Simulation summary

PET-OMAD-S (machine-learned potential) gives rock salt ZnO (at p = 6 GPa) a compression modulus of 221 GPa. Experiment gives ZnO (Fm-3m) a bulk modulus of 202.5 GPa (powder, 300 K, high-pressure X-ray diffraction).
GGA-PBEsol gives AlCuHf2 (Fm-3m) a compression modulus of 130 GPa.